First-principles data

crystal	symmetry	system	theory	remark	result	measured
ordered TiSi₀.₅Ge₀.₅	Pmmm	-	MACE-MPA-0 (machine-learned potential)	-	GH 35.92 GPa; Hill Young's modulus EH 97.52 GPa	-
BAlAsSb	R3m	-	PET-OMAD-S (machine-learned potential)	-	GH 21.07 GPa; Hill Young's modulus EH 55.82 GPa; elastic stiffness c11 67.94 GPa; elastic stiffness c12 28.11 GPa; elastic stiffness c13 74.40 GPa; elastic stiffness c33 153.6 GPa	-
GaAs	-	-	PET-OMat-S (machine-learned potential)	-	GH 38.34 GPa; Hill Young's modulus EH 94.53 GPa; elastic stiffness c11 95.18 GPa; elastic stiffness c12 40.85 GPa; elastic stiffness c44 48.30 GPa; Poisson's ratio (Voigt–Reuss–Hill average) 0.233	shear modulus = 48.8 GPa (zincblende, isotropic polycrystal average), Young's modulus = 119 GPa (single crystal), C11 = 119 GPa (zincblende, 300 K, recommended value), C12 = 53.84 GPa (single crystal, 298 K), C44 = 59.4 GPa (at room temperature, on a single crystal), Poisson's ratio = 0.29 (sphalerite)
ordered In₀.₃₇₅Ga₀.₆₂₅Te₀.₁₂₅Se₀.₈₇₅	Cm	-	MACE-MPA-0+D3(BJ) (machine-learned potential)	-	GH 18.41 GPa; Hill Young's modulus EH 46.61 GPa; Poisson's ratio (Voigt–Reuss–Hill average) 0.266	-
HfNbTi₂O₈	Cmmm	-	SevenNet-l3i5 (machine-learned potential)	-	GH 85.75 GPa; Hill Young's modulus EH 225.6 GPa	-
NaGaTe₂	I4/mcm	-	PET-OMAD-S+D3(BJ) (machine-learned potential)	-	GH 14.87 GPa; Hill Young's modulus EH 38.55 GPa; elastic stiffness c11 42.69 GPa; elastic stiffness c12 30.19 GPa; elastic stiffness c13 15.75 GPa; elastic stiffness c33 76.89 GPa	-
LiAg₇	Fm3̄m	-	PBEsol	-	GH 33.98 GPa; Hill Young's modulus EH 91.87 GPa; elastic stiffness c11 122.5 GPa; elastic stiffness c12 93.62 GPa; elastic stiffness c44 59.53 GPa	-
Li2IrCd	F-43m	-	PET-OMAD-S (machine-learned potential)	-	GH 15.81 GPa; Hill Young's modulus EH 44.70 GPa; elastic stiffness c11 88.62 GPa; elastic stiffness c12 85.70 GPa; elastic stiffness c44 45.91 GPa; Poisson's ratio (Voigt–Reuss–Hill average) 0.414	-
PbBi	P4/mmm	on the lattice of NaBi	SevenNet-0 (machine-learned potential)	-	GH 6.43 GPa; Hill Young's modulus EH 18.70 GPa; elastic stiffness c11 80.36 GPa; elastic stiffness c12 58.76 GPa; elastic stiffness c13 67.02 GPa; elastic stiffness c33 79.47 GPa	-
Cu7Ni	Fm-3m	-	EAM (force field)	-	GH 54.38 GPa; Hill Young's modulus EH 144.0 GPa; elastic stiffness c11 174.8 GPa; elastic stiffness c12 117.5 GPa; elastic stiffness c44 83.40 GPa; Poisson's ratio (Voigt–Reuss–Hill average) 0.324	-
HfN	Fm3̄m	in the InN lattice	PET-OMAD-S (machine-learned potential)	-	GH 118.3 GPa; Hill Young's modulus EH 286.4 GPa; elastic stiffness c11 349.1 GPa; elastic stiffness c12 72.78 GPa; elastic stiffness c44 106.6 GPa; Poisson's ratio (Voigt–Reuss–Hill average) 0.211	unstrained HfN (Fm-3m): C11 = 679 GPa (295 K, neutron scattering), C44 = 150 GPa (295 K, neutron scattering); unstrained HfN (cubic, Fm-3m): Poisson's ratio = 0.25; unstrained HfN (rock salt, Fm-3m): shear modulus = 174 GPa, Young's modulus = 411 GPa, C12 = 119 GPa
InBAsSb	R3m	-	PBE+D3(BJ)	-	GH 40.18 GPa; Hill Young's modulus EH 101.0 GPa; elastic stiffness c11 122.4 GPa; elastic stiffness c12 38.97 GPa; elastic stiffness c13 34.86 GPa; elastic stiffness c33 167.3 GPa	-
Ga4TeSeS2	P3m1	-	SevenNet-0+D3(BJ) (machine-learned potential)	-	GH 11.59 GPa; Hill Young's modulus EH 29.35 GPa; elastic stiffness c11 53.61 GPa; elastic stiffness c12 18.85 GPa; elastic stiffness c13 7.82 GPa; elastic stiffness c33 26.96 GPa	-
ordered Zn₀.₈₇₅Hg₀.₁₂₅S	P3m1	-	MACE-MPA-0 (machine-learned potential)	-	GH 28.53 GPa; Hill Young's modulus EH 74.93 GPa; elastic stiffness c11 105.3 GPa; elastic stiffness c12 52.49 GPa; elastic stiffness c13 39.67 GPa; elastic stiffness c33 127.7 GPa	-
ordered Ge₀.₂₅Si₀.₇₅	P4̄m2	-	WC	-	GH 57.72 GPa; Hill Young's modulus EH 141.1 GPa; elastic stiffness c11 169.7 GPa; elastic stiffness c12 29.31 GPa; elastic stiffness c13 55.82 GPa	-
Heusler Ru₂MnSn	-	-	MACE-MPA-0 (machine-learned potential)	not the ground state	GH 95.68 GPa; Hill Young's modulus EH 248.5 GPa; elastic stiffness c11 304.7 GPa; elastic stiffness c12 156.1 GPa; elastic stiffness c44 113.3 GPa; Poisson's ratio (Voigt–Reuss–Hill average) 0.299	-
CoNi₂Ge₆	Immm	-	PET-OMat-S (machine-learned potential)	-	GH 31.51 GPa; Hill Young's modulus EH 86.94 GPa	-
KLaCr₂O₆	P4/mmm	-	MACE-MPA-0 (machine-learned potential)	-	GH 69.92 GPa; Hill Young's modulus EH 179.5 GPa; elastic stiffness c11 214.6 GPa; elastic stiffness c12 93.09 GPa; elastic stiffness c13 101.0 GPa; elastic stiffness c33 226.6 GPa	-
Sc₂InN₃	Immm	-	PBEsol	-	GH 127.4 GPa; Hill Young's modulus EH 315.3 GPa	-
NaBiRu₂O₆	R3	-	MACE-MPA-0 (machine-learned potential)	-	GH 41.97 GPa; Hill Young's modulus EH 113.0 GPa; total energy with respect to the P4mm structure -61.36 meV/atom; Poisson's ratio (Voigt–Reuss–Hill average) 0.346; speed of sound (longitudinal, polycrystalline) 4.947 km s⁻¹; polycrystalline transverse sound velocity 2.398 km s⁻¹	-
Fe7Pt	Cmmm	-	EAM (force field)	-	GH 82.00 GPa; Hill Young's modulus EH 214.7 GPa; Poisson's ratio (Voigt–Reuss–Hill average) 0.309; speed of sound (longitudinal, polycrystalline) 5.372 km s⁻¹; polycrystalline transverse sound velocity 2.823 km s⁻¹; Debye temperature from elastic constants 412.6 K	-
In₃P₂Sb	P3m1	-	PBEsol	-	GH 25.71 GPa; Hill Young's modulus EH 66.84 GPa; elastic stiffness c11 91.94 GPa; elastic stiffness c12 40.32 GPa; elastic stiffness c13 31.30 GPa; elastic stiffness c33 111.2 GPa	-
SnO	Pnma	-	rVV10	-	GH 11.32 GPa; Hill Young's modulus EH 28.61 GPa; Poisson's ratio (Voigt–Reuss–Hill average) 0.263; speed of sound (longitudinal, polycrystalline) 2.498 km s⁻¹; polycrystalline transverse sound velocity 1.416 km s⁻¹	-
Pd₃Ir₃GeSi₂	P6̄	-	MACE-MPA-0 (machine-learned potential)	-	GH 68.15 GPa; Hill Young's modulus EH 184.9 GPa; elastic stiffness c11 319.8 GPa; elastic stiffness c12 185.2 GPa; elastic stiffness c13 179.3 GPa; elastic stiffness c33 239.8 GPa	-
ordered Ba₀.₅Sr₀.₅ZrO₃	Pmm2	-	PBE	-	GH 77.10 GPa; Hill Young's modulus EH 195.6 GPa; Poisson's ratio (Voigt–Reuss–Hill average) 0.268; speed of sound (longitudinal, polycrystalline) 6.574 km s⁻¹; polycrystalline transverse sound velocity 3.700 km s⁻¹	-
RbAlO2	Fd-3m	-	LAK	-	GH 47.94 GPa; Hill Young's modulus EH 124.5 GPa; elastic stiffness c11 130.6 GPa; elastic stiffness c12 89.43 GPa; elastic stiffness c44 83.45 GPa	-
ordered AlP₀.₅As₀.₅	Pm	-	PET-OMat-S (machine-learned potential)	-	GH 42.71 GPa; Hill Young's modulus EH 107.4 GPa; Poisson's ratio (Voigt–Reuss–Hill average) 0.258; empirical Vickers hardness estimate 6.450 GPa; speed of sound (longitudinal, polycrystalline) 6.610 km s⁻¹; polycrystalline transverse sound velocity 3.777 km s⁻¹	-
RuCoNi₂Si₈	P2/m	-	PET-OMat-S (machine-learned potential)	-	GH 39.87 GPa; Hill Young's modulus EH 110.4 GPa; Poisson's ratio (Voigt–Reuss–Hill average) 0.385; speed of sound (longitudinal, polycrystalline) 6.478 km s⁻¹; polycrystalline transverse sound velocity 2.803 km s⁻¹; Debye temperature from elastic constants 394.1 K	-
galena (PbS)	Fm3̄m	NaCl-type starting structure	r²SCAN	-	GH 33.53 GPa; Hill Young's modulus EH 84.92 GPa; elastic stiffness c11 146.3 GPa; elastic stiffness c12 17.77 GPa; elastic stiffness c44 21.00 GPa	shear modulus = 34.3 GPa (treated as isotropic solid), Young's modulus = 84 GPa (cubic, 293 K, polycrystal average from single-crystal data), C11 = 127 GPa (galena, single crystal, 298 K), C12 = 28.9 GPa (galena, 298 K), C44 = 25 GPa (galena, single crystal, 298 K)
MoO₃	Pm3̄m	in the OsO₃ lattice	LDA	-	GH 128.1 GPa; Hill Young's modulus EH 335.7 GPa; elastic stiffness c11 738.8 GPa; elastic stiffness c12 73.32 GPa; elastic stiffness c44 58.88 GPa; Poisson's ratio (Voigt–Reuss–Hill average) 0.310	-
ordered HgSe₀.₅Te₀.₅	P3m1	-	PBEsol	doubtful	GH 12.60 GPa; Hill Young's modulus EH 34.61 GPa; elastic stiffness c11 62.30 GPa; elastic stiffness c12 41.02 GPa; elastic stiffness c13 31.19 GPa; elastic stiffness c33 77.19 GPa	-
ordered Sn₀.₅Ge₀.₂₅Si₀.₂₅	P2₁/m	-	MACE-MPA-0 (machine-learned potential)	-	GH 18.86 GPa; Hill Young's modulus EH 50.50 GPa; Poisson's ratio (Voigt–Reuss–Hill average) 0.339; empirical Vickers hardness estimate 2.848 GPa; speed of sound (longitudinal, polycrystalline) 3.931 km s⁻¹; polycrystalline transverse sound velocity 1.942 km s⁻¹	-